First-principles data

r²SCAN gives V5S4(110) surface (space group #87) (12.5-Å-thick slab) a computed energy band gap of 0.00 eV.
HSE06@PBE gives H16As3PF4 (space group #8) a computed energy band gap of 5.97 eV.
r²SCAN gives InGa5P3Sb3 (space group Cm) a computed energy band gap of 0.40 eV.
HSE06@PBE gives a freestanding sheet of Bi2Te3 (space group #166) (thickness 1 layer) a computed energy band gap of 1.49 eV. As measured, Bi2Te3 (rhombohedral tetradymite, R-3m) has a band gap of 0.14 eV (film, 10 layers, 300 K, ARPES).
HSE06@PBE predicts that ZnAs(100) surface (space group #61) (8.6-Å-thick slab) has a computed energy band gap of 1.34 eV. Measurements on bulk ZnAs (Pbca) find a band gap of 0.9 eV (diffuse reflectance).
PBE0@PBE predicts that InGa4AlN6(010) surface (space group #8) (14.7-Å-thick slab) has a computed energy band gap of 3.58 eV.
GGA-PBE predicts that Ga3PAsSb(11-20) surface (space group #156) (8.2-Å-thick slab) has a computed energy band gap of 0.97 eV.
GGA-PBEsol predicts that a slab model of the (100) surface of NbMo (approx. thickness 8 Å, W instead of the outermost Mo) has a computed energy band gap of 0.00 eV.